{"formula": "BaLaAu2Zn2", "sg": "P-3m1", "xc": "PET-OMAD-S (machine-learned potential)", "volume [Å³/atom]": 25}
{"formula": "Nb2RuAg", "sg": "P4/mmm", "xc": "PET-OMat-S (machine-learned potential)", "volume [Å³/atom]": 17}
{"formula": "Au2AgZn", "sg": "R-3m", "xc": "DFT-LDA", "volume [Å³/atom]": 16}
{"formula": "NaZnAs", "sg": "P63/mmc", "xc": "PET-OMAD-S (machine-learned potential)", "volume [Å³/atom]": 22}
{"formula": "Ir2CoAl3", "sg": "P4/mmm", "xc": "DFT-LDA", "volume [Å³/atom]": 12}
{"formula": "ordered Zr2Si0.5Sn0.5", "sg": "I422", "xc": "DFT (PBEsol)", "volume [Å³/atom]": 21}
{"formula": "ordered AlP0.25As0.75", "sg": "Amm2", "case": "at 2 GPa", "xc": "LAK", "volume [Å³/atom]": 22}
{"formula": "ordered In0.5Al0.5P", "sg": "R3m", "xc": "SevenNet-0 (machine-learned potential)", "volume [Å³/atom]": 23}
{"formula": "BePb3STe3", "sg": "R3m", "xc": "r²SCAN0", "volume [Å³/atom]": 34}
{"formula": "Nb4AsP3", "sg": "C2", "case": "+0.75% biaxial strain in the (001) plane", "xc": "r2SCAN meta-GGA", "volume [Å³/atom]": 17}
{"formula": "LiAgF2", "sg": "P63/mmc", "xc": "r2SCAN meta-GGA", "volume [Å³/atom]": 11}
{"formula": "hafnium germanate", "sg": "Cmmm", "measured": "HfGeO4 (I41/a): volume 10.34 Å³/atom (diffraction)", "xc": "MS-B86bl", "volume [Å³/atom]": 11}